{"compound": "monoclinic Cu4BeZnGe2Se6Te2", "space_group": "Pm", "method": "PET-MAD-S 1.6 (machine-learned potential)", "volume per atom [Å3/atom]": 22}
{"compound": "LaNiSiN", "space_group": "P4/nmm", "method": "GGA-PBEsol", "volume per atom [Å3/atom]": 15}
{"compound": "AuCoF6", "system": "neutral Au vacancy (VAu) in a sheet, supercell of 32 atoms", "method": "r²SCAN+rVV10", "remark": "doubtful: the moment doesn't fit the electron count, so bands are partly filled on this k-mesh", "total magnetization of the cell [μB]": 11.94, "maximum local spin moment [μB]": 2.424}
{"compound": "orthorhombic MgZnSn", "space_group": "Cmc21", "system": "Co-on-Zn substitution (CoZn), 1 out of 8", "method": "r²SCAN", "substitution energy [eV]": 0.3}
{"compound": "orthorhombic ordered In0.375Ga0.625P", "space_group": "Pmm2", "method": "WC", "calculated largest gap near E_F [eV]": 1.102, "calculated occupied-unoccupied gap [eV]": 1.102}
{"compound": "CaNbPd6", "space_group": "P4/mmm", "system": "neutral Pd vacancy (next to 2 Ca, 2 Nb and 8 Pd), 32-atom cell", "method": "HSE", "remark": "doubtful", "N(E) within ~0.4 eV of E_F [states/eV per atom]": 0.225}
{"compound": "monoclinic Ag4Cu2Al7In", "space_group": "Pm", "system": "near pair", "method": "r²SCAN", "shortest In–In distance [Å]": 2.911}
{"compound": "W6Ag", "space_group": "R-3", "system": "(10-11) surface, 7.8 Å film", "method": "r²SCAN", "surface energy per unit area [J m-2]": 3.3}
{"compound": "(1 0 0)-oriented orthorhombic ordered Hg0.5Zn0.5Se surface", "space_group": "Pna21", "system": "7.2-Å-thick slab", "method": "HLE16", "calculated minimum direct band gap [eV]": 1.917}
{"compound": "tetragonal Ag2HgI4", "system": "neutral Ag vacancy (VAg) (site 2 of 2), 35-atom supercell, referenced to the pure elements", "method": "r²SCAN+D4", "remark": "doubtful: it includes the strain energy of another functional's geometry", "E_form [eV]": 1.1}
{"compound": "rhombohedral SrTa3O6", "space_group": "R3m", "system": "neutral Sr vacancy (VSr), supercell of 50 atoms", "method": "HSE", "N(E) within ~0.4 eV of E_F [states/eV per atom]": 0.280}
{"compound": "monazite-type BiPO4", "space_group": "P21/c", "system": "As substituting for P, 1 in 4", "method": "HSE", "calculated largest gap near E_F [eV]": 5.037, "calculated occupied-unoccupied gap [eV]": 5.037, "lab value": "undoped BiPO4 (P21/c): band gap 4.49 eV (powder, diffuse reflectance)"}
{"compound": "tetragonal YPd4P2", "space_group": "P42/mnm", "system": "neutral Y vacancy (VY), 28-atom supercell, referenced to the pure elements", "method": "PET-OMat-S (machine-learned potential)", "E_form [eV]": 3.8}
{"compound": "frankdicksonite (BaF2)", "system": "(1 1 0)-oriented surface, 4.3-Å-thick slab", "method": "HSE", "valence band maximum below the vacuum level [eV]": 8.3}
{"compound": "rhombohedral KNaBeGeCl6", "space_group": "R3", "method": "DD-r²SCANH", "calculated E_gap [eV]": 6.7}
{"compound": "hexagonal Mg3Ir2PtIn3", "space_group": "P-62m", "system": "neutral Mg vacancy (VMg), supercell of 27 atoms", "method": "HSE", "N(E) within ~0.4 eV of E_F [states/eV per atom]": 0.359}
{"compound": "CuAu-type NbIr", "system": "Ta-on-Nb substitution (TaNb), 1 out of 16", "method": "HSE", "substitution energy [eV]": -0.3}
{"compound": "MgNiN", "space_group": "P4/mmm", "system": "(110) surface, 11.0 Å film", "method": "r²SCAN", "remark": "doubtful", "surface energy per unit area [J m-2]": 0.9}
{"compound": "monoclinic ordered GaP0.75As0.25", "space_group": "Cc", "system": "neutral H in an interstitial position (H_{i}), 32-atom supercell, referenced to the pure elements", "method": "LDA", "remark": "doubtful: it includes the strain energy of another functional's geometry", "E_form [eV]": 1.4}
{"compound": "trigonal Ba3MnNb2O9", "space_group": "P-3m1", "system": "neutral O vacancy (VO) (next to 1 Mn and 1 Nb), supercell of 30 atoms", "method": "r²SCAN+rVV10", "total magnetization of the cell [μB]": 8, "maximum local spin moment [μB]": 4.272}
{"compound": "(1 0 0)-oriented tetragonal MoCr4 surface", "space_group": "I4/m", "system": "12.9-Å-thick slab", "method": "LDA", "remark": "doubtful: it includes the strain energy of another functional's geometry", "surface energy per unit area [J m-2]": 3.5}
{"compound": "tetragonal BaMnFeP2", "space_group": "I-4m2", "system": "S-on-P substitution (SP), 1 out of 10", "method": "r²SCAN", "remark": "doubtful", "substitution energy [eV]": -0.5}
{"compound": "rhombohedral Sn3GeSi2N8", "space_group": "R3m", "system": "P-on-N substitution (PN) (next to 2 Si and 2 Sn), 1 out of 16", "method": "GGA-PBEsol", "substitution energy [eV]": 2.5}
{"compound": "tetragonal BaCaIr2N2", "space_group": "P-4m2", "system": "neutral Ca-on-Ir antisite defect (CaIr), 24-atom supercell, referenced to the pure elements", "method": "GGA-PBEsol", "remark": "doubtful", "E_form [eV]": 0.8}